DFT results

- YB6 (space group Pm-3m): vdW-DF2 V/N 10 Å³/atom
- GdIn3 (space group Pm-3m): r²SCANh formation enthalpy -0.5 eV atom⁻¹
- β-K2SO4: r2SCAN meta-GGA V/N 15 Å³/atom; vs experiment: volume 15.17 Å³/atom (15 K, diffraction)
- ScCl3 (space group R-3): HSE06 hybrid DFT a 6.457 Å, lattice parameter c 20.284 Å; vs experiment: a = 6.39, c = 17.82 Å (DO5)